DFT results

Q: What does HSE06 give for trigonal MgBaO$_{2}$ (space group P3$_{1}$21, No. 152)?
A: The calculated min. direct gap is 4.88 eV, the calculated fundamental gap including spin–orbit effects is 4.75 eV, the mass density is 4.76 g/cm^3 and the energy above the lowest-energy combination of other phases is 43 meV per atom.

Task: estimate the HSE06 result for rhombohedral Mo$_{3}$Sc$_{2}$O$_{12}$ (space group R$\bar{3}$c, No. 167).
Answer: calculated min. direct gap 5.18 eV and calculated fundamental gap including spin–orbit effects 5.10 eV

Task: estimate the HSE06 result for monoclinic Al$_{2}$Sr$_{3}$Li$_{2}$ON$_{4}$ (space group P2$_{1}$/c, No. 14).
Answer: calculated min. direct gap 3.46 eV

Task: estimate the HSE06 result for triclinic W$_{4}$Na$_{2}$O$_{13}$ (space group P$\bar{1}$, No. 2).
Answer: calculated min. direct gap 3.89 eV

Q: What does r²SCAN+U+rVV10 give for monoclinic Fe$_{6}$O$_{7}$ (space group C2, No. 5)?
A: The calculated min. direct gap is 0.29 eV.

Q: What does HSEsol give for AuGaO2 (space group R-3m)?
A: The calculated min. direct gap is 2.65 eV, the calculated fundamental gap including spin–orbit effects is 1.02 eV, the mass density is 10.60 g/cm^3 and the energy above the lowest-energy combination of other phases is 16 meV per atom.

Task: estimate the HSE06 result for Mo2CCl2 (space group P-3m1).
Answer: calculated min. direct gap 1.49 eV

Task: estimate the HSE06 result for trigonal In$_{2}$C$_{3}$N$_{6}$ (space group P312, No. 149).
Answer: calculated min. direct gap 2.44 eV

As measured, BiAlO3 (R3c) has a density of 8.201 g/cm³ (perovskite, from unit-cell volume).
Task: estimate the HSE06 result for rhombohedral BiAlO3 (space group R3c).
Answer: calculated min. direct gap 4.22 eV and mass density 8.49 g/cm^3

Q: What does HSE06+D3 give for orthorhombic CsLiZn2Al2Te6 (space group #20)?
A: The calculated min. direct gap is 1.77 eV, the calculated fundamental gap including spin–orbit effects is 1.50 eV, the mass density is 5.05 g/cm^3 and the energy above the lowest-energy combination of other phases is 47 meV per atom.

Q: What does HSE06 give for monoclinic TiTe$_{2}$O$_{6}$ (space group C2, No. 5)?
A: The calculated min. direct gap is 4.22 eV and the mass density is 4.07 g/cm^3.

Q: What does HSE06 give for SrHgO2 (space group R-3m)?
A: The calculated min. direct gap is 4.23 eV and the calculated fundamental gap including spin–orbit effects is 3.96 eV.

Q: What does HSE06 give for orthorhombic ZrCaO$_{3}$?
A: The calculated min. direct gap is 5.64 eV.

Q: What does HSE06 give for orthorhombic SiSe (space group Cmcm, No. 63)?
A: The calculated min. direct gap is 0.61 eV.

Task: estimate the HSE06 result for cubic SnGeClF$_{3}$ (space group P2$_{1}$3, No. 198).
Answer: calculated min. direct gap 4.81 eV and calculated fundamental gap including spin–orbit effects 4.70 eV

Task: estimate the r2SCAN result for monoclinic Cr$_{2}$Ag$_{3}$O$_{8}$ (space group P2$_{1}$/c, No. 14).
Answer: calculated min. direct gap 0.42 eV

Q: What does r²SCAN+rVV10 give for monoclinic ordered MgHf$_{0.5}$Ti$_{0.5}$N$_{2}$ (space group P2/m, No. 10)?
A: The calculated min. direct gap is 0.88 eV.

Task: estimate the HSE06 result for orthorhombic Bi$_{2}$OF$_{4}$ (space group Cmcm, No. 63).
Answer: calculated min. direct gap 4.45 eV and calculated fundamental gap including spin–orbit effects 3.49 eV

Task: estimate the HSE06 result for trigonal Ti$_{3}$Ac$_{2}$O$_{9}$ (space group P$\bar{3}$m1, No. 164).
Answer: calculated min. direct gap 3.46 eV and calculated fundamental gap including spin–orbit effects 3.30 eV

Task: estimate the HSEsol result for Y3BiO6 (space group R-3).
Answer: calculated min. direct gap 3.76 eV, calculated fundamental gap including spin–orbit effects 3.33 eV, mass density 6.28 g/cm^3 and energy above the lowest-energy combination of other phases 96 meV per atom

Q: What does HSE06+D3 give for rhombohedral ZnScAsS (space group R3m, No. 160)?
A: The calculated min. direct gap is 1.53 eV, the calculated fundamental gap including spin–orbit effects is 0.28 eV, the mass density is 4.50 g/cm^3 and the energy above the lowest-energy combination of other phases is 62 meV per atom.

Experimentally, WSe2 (P63/mmc) has a smallest direct gap of 1.62 eV (300 K, piezoreflectance) and a band gap of 1.2 eV (layer-type).
Q: What does HSE06 give for 2H-WSe$_{2}$?
A: The calculated min. direct gap is 1.94 eV and the calculated fundamental gap including spin–orbit effects is 1.41 eV.

Task: estimate the HSE06 result for triclinic NaLaO$_{4}$ (space group P$\bar{1}$, No. 2).
Answer: calculated min. direct gap 5.35 eV

Q: What does HSE06 give for rhombohedral Sb$_{3}$NF$_{6}$ (space group R3, No. 146)?
A: The calculated min. direct gap is 5.20 eV and the calculated fundamental gap including spin–orbit effects is 5.01 eV.